{"compound": "WReO₆", "space_group": "P4/mmm", "system": "external pressure of 4 GPa", "method": "PET-OMat-S (machine-learned potential)", "V/N [Å³/atom]": 13.8}
{"compound": "ZrTe₂", "space_group": "P3̄m1", "method": "SevenNet-0 (machine-learned potential)", "V/N [Å³/atom]": 30.5}
{"compound": "InB₃P₄", "space_group": "R3m", "method": "GFN1-xTB (tight binding)", "V/N [Å³/atom]": 15.4}
{"compound": "Cd7Pb", "space_group": "P4/mmm", "method": "GGA-PBEsol", "V/N [Å³/atom]": 22.4}
{"compound": "Pt₃Cd₃Ge₂", "space_group": "Pmm2", "method": "GGA-PBEsol", "V/N [Å³/atom]": 18.0}
{"compound": "Heusler LiAg2In", "space_group": "Fm-3m", "method": "CHGNet 0.3.0 (machine-learned potential)", "V/N [Å³/atom]": 18.4, "experiment": "volume 17.72 Å³/atom (diffraction)"}
{"compound": "Y₂AsTe₂S", "space_group": "P3̄m1", "method": "r²SCAN", "V/N [Å³/atom]": 25.6}
{"compound": "PtNi₂RuAl₂", "space_group": "P4mm", "method": "PET-OMat-S (machine-learned potential)", "V/N [Å³/atom]": 12.9}
{"compound": "SnSiGe₂", "space_group": "P4̄m2", "system": "uniaxial [100] strain of -3%", "method": "GGA-PBE", "V/N [Å³/atom]": 25.4}
{"compound": "GeSiO₄", "space_group": "Cmmm", "system": "uniaxial [001] strain of +1.2%", "method": "MACE-MPA-0 (machine-learned potential)", "V/N [Å³/atom]": 8.9}
{"compound": "Pb₂TiHfO₆", "space_group": "P4/mmm", "method": "GGA-PBEsol", "V/N [Å³/atom]": 13.1}
{"compound": "polar orthorhombic ZrO₂", "method": "SevenNet-l3i5 (machine-learned potential)", "V/N [Å³/atom]": 11.8, "experiment": "volume 11.28 Å³/atom (diffraction)"}
{"compound": "Mg5In2", "space_group": "C2/m", "system": "+1% biaxial strain in the (100) plane", "method": "PET-MAD-S 1.6 (machine-learned potential)", "remark": "doubtful", "V/N [Å³/atom]": 23.2}
{"compound": "ZrSi4CGe4", "space_group": "R3m", "method": "MACE-MPA-0 (machine-learned potential)", "V/N [Å³/atom]": 19.6}
{"compound": "CoRuPt2Ni4", "space_group": "Pmmm", "method": "DFT-LDA", "V/N [Å³/atom]": 11.7}
{"compound": "HfSe₂", "space_group": "P2₁/c", "system": "(100) biaxial strain, ε = -2%", "method": "GGA-PBE", "V/N [Å³/atom]": 23.1}
{"compound": "ZrNiSi₂", "space_group": "Pmn2₁", "method": "GGA-PBE", "V/N [Å³/atom]": 14.5}
{"compound": "CdZnSn₂O₆", "space_group": "R3", "system": "(0001) biaxial strain, ε = -1%", "method": "GGA-PBE", "V/N [Å³/atom]": 12.6}
{"compound": "anhydrite (CaSO₄)", "system": "(001) biaxial strain, ε = -2.4%", "method": "PET-OMat-S (machine-learned potential)", "V/N [Å³/atom]": 12.7, "experiment": "unstrained CaSO4 (Cmcm): volume 12.73 Å³/atom (diffraction)"}
{"compound": "tausonite (SrTiO₃)", "method": "r²SCAN", "V/N [Å³/atom]": 12.0, "experiment": "volume 11.85 Å³/atom (diffraction)"}
{"compound": "defect chalcopyrite CdAl2Te4", "space_group": "I-4", "method": "CHGNet 0.3.0 (machine-learned potential)", "V/N [Å³/atom]": 34.5}
{"compound": "hexagonal BaCl₂", "system": "uniaxial [0001] strain of -1%", "method": "CHGNet 0.3.0 (machine-learned potential)", "V/N [Å³/atom]": 30.3, "experiment": "unstrained BaCl2 (Fm-3m): volume 32.95 Å³/atom (diffraction)"}
{"compound": "Fe7PdB4", "space_group": "Amm2", "system": "at 2.5 GPa", "method": "MACE-MPA-0 (machine-learned potential)", "V/N [Å³/atom]": 9.3}
{"compound": "Pb₂GeSn", "space_group": "P3m1", "method": "PET-MAD-S 1.6 (machine-learned potential)", "V/N [Å³/atom]": 35.3}
{"compound": "Cd₃Al₂Si₃C₂", "space_group": "P6̄m2", "system": "external pressure of 3 GPa", "method": "PET-OMat-S (machine-learned potential)", "V/N [Å³/atom]": 17.5}
{"compound": "Al₄HfZrC₅", "space_group": "R3m", "system": "(112̄0) biaxial strain, ε = -1%", "method": "SevenNet-l3i5 (machine-learned potential)", "V/N [Å³/atom]": 11.9}
{"compound": "TiO₂", "space_group": "P4₂/nmc", "method": "GGA-PBEsol", "V/N [Å³/atom]": 9.7, "experiment": "TiO2 (P42/mnm): volume 10.41 Å³/atom (diffraction)"}
{"compound": "GeGa₂Te₄", "space_group": "R3m", "method": "rev-vdW-DF2", "V/N [Å³/atom]": 27.1}
{"compound": "Fe₂IrPtNi₄", "space_group": "Pmm2", "method": "GGA-PBEsol", "V/N [Å³/atom]": 11.8}
{"compound": "Hf8N5", "space_group": "P-4m2", "system": "+3.6% uniaxial strain along [001]", "method": "r²SCAN", "V/N [Å³/atom]": 14.4}
{"compound": "Ti₇C₃N₄", "space_group": "R3m", "system": "(112̄0) biaxial strain, ε = +0.75%", "method": "PET-MAD-S 1.6 (machine-learned potential)", "V/N [Å³/atom]": 9.9}
{"compound": "Cr₄ZnSiC₂", "space_group": "P6̄m2", "system": "(0001) biaxial strain, ε = +1.6%", "method": "PET-OMAD-S (machine-learned potential)", "V/N [Å³/atom]": 10.7}